Computed values

Compound & Symmetry & System & measured & Method & Volume [Å3/atom] \\
\hline
TaBa$_2$LaO$_6$ & C2/m, #12 & - & - & PBEsol & 16.0 \\
Sn$_4$AgAu$_3$ & R3, #146 & - & - & PET-OMAD-S (machine-learned potential) & 21.1 \\
Ag2TaNbO6 & R3 & +2% biaxial strain in the (0001) plane & - & PET-OMat-S+D3(BJ) (machine-learned potential) & 12.5 \\
SiO$_2$ & P6$_2$22, #180 & biaxial ε$_∥$ = +1%, (0001) plane & unstrained SiO2 (P6222): volume 13.23 Å³/atom (diffraction) & PBEsol & 13.9 \\